As measured, Cs3Bi2Br9 (P-3m1) has an optical gap of 2.58 eV (layered vacancy-ordered triple perovskite, powder, 300 K, diffuse reflectance). Within r²SCAN0, Cs3Bi2Br9 (P-3m1) (on the r2SCAN+rVV10 structure) is found to have a theoretical bandgap energy of 4.00 eV.